crystal  symmetry  case  method  volume per atom [Å^3/atom]  expt.
WMo$_{3}$S$_{8}$  No. 44  under biaxial strain of -1% in the (010) plane  MACE-MPA-0+D3(BJ) (machine-learned potential)  17.6  -
wurtzite GaAs  P63mc  -  SevenNet-l3i5+D3(BJ) (machine-learned potential)  22.9  GaAs (F-43m): volume = 22.59 Å³/atom (diffraction)
InN  -  -  vdW-DF-cx  15.6  volume = 15.39 Å³/atom (diffraction)
SnGeSi$_{10}$  No. 8  under biaxial strain of +1.2% in the (001) plane  SevenNet-0 (machine-learned potential)  21.9  -
Bi$_{3}$SbSe$_{3}$Te$_{3}$  No. 8  under biaxial strain of +2% in the (001) plane  r²SCAN  33.7  -
W$_{3}$MoSi$_{8}$  No. 12  under biaxial strain of -3% in the (010) plane  PET-OMat-S (machine-learned potential)  13.0  -
Zr$_{2}$NS  No. 166  -  LDA  14.5  -
PbGe  No. 186  under biaxial strain of +1.5% in the (11-20) plane  PET-OMAD-S (machine-learned potential)  32.3  -
Rh  -  -  GGA-PBEsol  13.5  volume = 13.75 Å³/atom (diffraction)
HfS3  P21/m  -  PBE+D3(BJ)  19.8  -
Co$_{2}$PdPtCu$_{4}$  No. 99  under 15 GPa pressure  CHGNet 0.3.0 (machine-learned potential)  11.8  -
NaAlTe2  I4/mcm  -  MACE-MPA-0 (machine-learned potential)  29.6  -